Calculated properties

Neutral interstitial H (H_i) in beta-FeSO4 (supercell of 48 atoms) was studied in LC-ωPBE, where its calculated ε(lowest unoccupied) − ε(highest occupied) equals 5.555 eV, its M_tot per cell equals 31 Bohr magnetons and its maximum local spin moment equals 3.567 Bohr magnetons. Fr2AsOF5 (space group I4mm) was studied in PET-MAD-S 1.6 (machine-learned potential), where its second-order elastic constant C44 equals 4.86 GPa, its Poisson's ratio from the Hill-averaged bulk and shear moduli equals 0.357, its longitudinal wave speed c_L in a polycrystal equals 2.421 km s⁻¹, its transverse sound velocity v_t of the polycrystalline aggregate equals 1.141 km s⁻¹ and its Debye temperature from elastic constants equals 138.3 K. Zn3S2Se (space group P63mc) was studied in DD-r²SCANH, where its calculated maximum gap around the Fermi energy equals 3.328 eV and its calculated ε(lowest unoccupied) − ε(highest occupied) equals 3.328 eV. Within HSE03, LaY2RhPd2Sn3 (space group Amm2) is found to have a mean density of states in a window of roughly ±0.2 eV centred on E_F of 0.399 states/eV per atom. A neutral Si vacancy in CoPdSi (space group P4/nmm) (24-atom cell) was studied in DFT (r2SCAN), where its average outward movement of the atoms coordinating the defect site equals -0.045 Å and its displacement d_max of the most displaced host atom equals 0.139 Å. The (11-20) surface of CoPd2Ni (space group R3m) (4.0 Å film) was studied in DFT (r2SCAN), where its surface energy γ equals 1.86 J/m2. A neutral native O interstitial (O_i) in Gd6BiO12 (space group R-3) (38-atom simulation cell, with respect to the elemental phases) was studied in DFT (PBEsol), where its formation energy E_f equals 0.79 eV. the Cs2SrZn2Se4(010) surface (space group C2/m) (film thickness 4.2 Å) was studied in WC, where its calculated minimum direct band gap equals 1.942 eV. LaScO3 (space group R-3c) was studied in DSH, where its calculated band gap equals 6.97 eV. When LaScO3 (Pnma) is measured, the band gap is 6.0 eV (onset of optical conductivity). the CrCo4(001) surface (space group I4/m) (film thickness 6.9 Å) was studied in DFT (r2SCAN) (remark: doubtful: the cells may be in different spin or electronic states, so their differences needn't come from the stated change), where its surface energy γ equals 2.56 J/m2. Within DFT (LDA), Ag5Sn (space group Cmmm) is found to have a mean density of states in a window of roughly ±0.2 eV centred on E_F of 0.296 states/eV per atom. Ti6CoNi2Pd3 (space group Cmmm) was studied in DFT (PBEsol), where its volume per atom equals 13.9 Å³ per atom.